In3Se4 (space group R-3m), under 4 GPa pressure / HSE06+D3(BJ) / volume 22 Å³ per atom
FeNi2Co9N3 (space group P-3m1) / r2SCAN meta-GGA / volume 10 Å³ per atom
C13H10N4S5 (space group C2), under 0.5 GPa pressure / rVV10 / volume 12 Å³ per atom
W2AgTe4 (space group P3m1) / vdW-DF3-opt2 / volume 25 Å³ per atom
α-Co (space group P6_3/mmc) / r2SCAN meta-GGA / volume 11 Å³ per atom [experimental value: volume = 11.07 Å³/atom (diffraction)]
Zn4O3S (space group I-42m), +0.8% uniaxial strain along [110] / r2SCAN meta-GGA / volume 14 Å³ per atom
B4NP2As (space group P3m1) / DFT (PBEsol) / volume 11 Å³ per atom
P (space group Pa-3), under 1.5 GPa pressure / HSE06+D3(BJ) / volume 13 Å³ per atom [experimental value: P (Cmce) at ambient pressure: volume = 19.03 Å³/atom (293 K, diffraction)]
Sc4Te3Se (space group Cmmm) / r2SCAN meta-GGA / volume 24 Å³ per atom
NiIn5 (space group I4/mcm), -1.5% (001) biaxial strain / r2SCAN meta-GGA / volume 22 Å³ per atom
NiCu6 (space group C2/m), -0.75% uniaxial strain along [010] / r2SCAN meta-GGA / volume 11 Å³ per atom
Ti2SiMoC4 (space group P3m1), -2% (0001) biaxial strain / r2SCAN meta-GGA / volume 12 Å³ per atom
Ir3PtPd (space group R3m), under 2.5 GPa pressure / DFT (PBEsol) / volume 14 Å³ per atom
A15 Mo3Al (space group Pm-3n), +2% uniaxial strain along [111] / DFT-LDA / volume 15 Å³ per atom
Ba4ZrTaRu2O12 (space group R-3m) / DFT (PBEsol) / volume 14 Å³ per atom
Hg2Cd3Se4Te (space group Imm2), -1% (100) biaxial strain / MACE-MPA-0 (machine-learned potential) / volume 31 Å³ per atom
TaTiSi4 (space group P2/c) / DFT (PBEsol) / volume 14 Å³ per atom
Cd2HgZnS4 (space group P1) / r2SCAN meta-GGA / volume 24 Å³ per atom
Ca2ScBiO6 (space group Fm-3m) / SevenNet-0 (machine-learned potential) / volume 14 Å³ per atom
Zn3SnSe2Te2 (space group P4/mmm) / DFT (PBEsol) / volume 23 Å³ per atom
Zr5Zn2C3 (space group R-3m) / DFT (PBEsol) / volume 16 Å³ per atom
TiMoCo3Pt3 (space group P-4m2) / PET-OMat-S (machine-learned potential) / volume 14 Å³ per atom
Ag2CuIn2 (space group I4/mmm) / HISS / volume 19 Å³ per atom
Cd2BiSbO6 (space group R-3) / MACE-MPA-0 (machine-learned potential) / volume 14 Å³ per atom